Calculations on Na₄Ag₄Se₂TeS (space group I4mm) ([100] axis strained by +1.6%, remaining dimensions unchanged) with MACE-MPA-0 (machine-learned potential) yield an energy relative to the unstrained cell of 0.780 meV/atom and a uniaxial stress, positive in tension of 0.659 GPa. With PET-MAD-S 1.6 (machine-learned potential), we obtain for rock-salt YS (space group Fm-3m) a bulk modulus of 93 GPa. Experiment gives it a bulk modulus of 93 GPa (powder, high-pressure energy-dispersive XRD). With RPBE, we obtain for MnFePd₃Ni₃ intermetallic (space group Amm2) a magnetic moment of 1.2 μB per atom. With GGA-PBE, we obtain for the iridium cobalt nickel silicide Ir₂CoNi₅Si₈ (space group Pm) (P = 3 GPa) a longest distance from Co to its first shell of neighbours of 2.835 Å and a change in volume of -1.596 %. Calculations on normal spinel zinc orthostannate with GGA-PBEsol yield a theoretical smallest direct gap of 0.464 eV. Calculations on GeSb₂SeTe₃ (space group R3m) with HSE (remark: doubtful: the step to a band edge, which was taken from another method's bands, may not hold here) yield a theoretical band gap of 0.4 eV. With rev-vdW-DF2, we obtain for AlBN₂ (space group Pmmn) a lattice constant a of 2.768 Å, a lattice constant b of 5.425 Å, a lattice constant c of 5.052 Å, a density of 2.880 g/cm³ and a mean distance to the nearest neighbour of 1.556 Å. With r²SCAN+D3(BJ), we obtain for the niobium tungsten molybdenum selenide NbW₂MoSe₈ (space group Pmm2) ((010) in-plane biaxial strain of -1.5%) a lattice constant a of 3.291 Å, a lattice constant b of 13.00 Å, a lattice constant c of 5.701 Å, a density of 8.088 g/cm³, a mean distance to the nearest neighbour of 2.526 Å and a shortest distance from W to its first shell of neighbours of 2.515 Å. Calculations on Li₃Sb (lithium antimonide) (space group Fm3̄m) (same cell size and shape as Li₃Bi) with SCAN (remark: doubtful: the result may have an error that comes from the set-up or the analysis) yield a shear modulus (Hill average) of 3.26 GPa, a Young's modulus (Hill average) of 9.40 GPa, an elastic constant C11 of 46.21 GPa, an elastic constant C12 of 18.05 GPa and an elastic constant C44 of 0.39 GPa. With RPBE, we obtain for RuSn₂ intermetallic (space group P4₂/mnm) a lowest optical phonon at the zone centre (negative if imaginary) of 42.64 cm⁻¹. With GGA-PBEsol, we obtain for MnP-type nickel monosilicide ((001) in-plane biaxial strain of -0.8%) a volume of 12 Å³ per atom. When unstrained NiSi (Pnma) is measured, the volume is 12.10 Å³/atom (diffraction). Calculations on BaSrHfZrO6 (space group Pmmm) with HSE06@PBE yield a theoretical smallest direct gap of 5.329 eV. Calculations on InTe (indium monotelluride) (space group P6₃/mmc) (biaxially strained by -3.6% in the (0001) plane, cell otherwise fixed) with PBE+D3(BJ) yield a theoretical smallest direct gap of 0.849 eV. Measurements on InTe (P63/mmc) find a band gap of 1.8 eV (film, 2 layers, scanning tunnelling spectroscopy). With GGA-PBEsol, we obtain for Heusler MnCo₂Ga a volume of 11 Å³ per atom. With GGA-PBEsol, we obtain for HfZrN2 (space group P-6m2) (-1.2% biaxial strain in the (0001) plane) a density of states within about 0.2 eV of the Fermi level of 0.267 states/eV per atom, an energy relative to the unstrained cell of 6.724 meV/atom and a mean in-plane stress, positive in tension of -7.606 GPa. Calculations on CuAu-ordered GaAlN₂ ((001) in-plane biaxial strain of +1%) with SCAN yield a theoretical smallest direct gap of 3.271 eV. Calculations on Ge₅SiN₈ (space group F4̄3m) with GGA-PBE yield a formation energy of 0.0 eV per atom. Calculations on Ge₃Si₅ (space group Pmm2) with GGA-PBEsol yield a density of 3.548 g/cm³, a mean distance to the nearest neighbour of 2.375 Å, a lattice constant a of 3.898 Å, a lattice constant b of 3.901 Å, a lattice constant c of 11.03 Å and a mean distance from the Ge site to its 4 nearest neighbours of 2.408 Å. With GGA-PBEsol, we obtain for Ca2TiSnO6 (space group Pmm2) (remark: doubtful: it includes the strain energy of another functional's geometry) a formation energy of -2.7 eV per atom. With PET-MAD-S 1.6 (machine-learned potential), we obtain for NbP (niobium phosphide) (space group P6̄m2) a bulk modulus of 169 GPa. Experimentally, NbP (I41md) has a bulk modulus of 207 GPa (synchrotron XRD in a diamond anvil cell). With GGA-PBEsol, we obtain for HfV2Si3 (space group Cmmm) (on the lattice of HfTi2Si3) a mean distance to the nearest neighbour of 2.606 Å and a mean distance from the V site to its 12 nearest neighbours of 2.733 Å. With PBE+D3, we obtain for the gallium aluminum antimonide GaAlSb₂ (space group R3m) a volume of 30 Å³ per atom. Calculations on TaWS₂Se₂ (space group P3m1) ((0001) in-plane biaxial strain of +0.5%) with DFT-LDA (remark: doubtful) yield a density of states within about 0.4 eV of the Fermi level of 0.350 states/eV per atom. With optB88-vdW, we obtain for the gold gallium telluride AuGaTe₂ (space group P3̄m1) a formation energy of 0.0 eV per atom.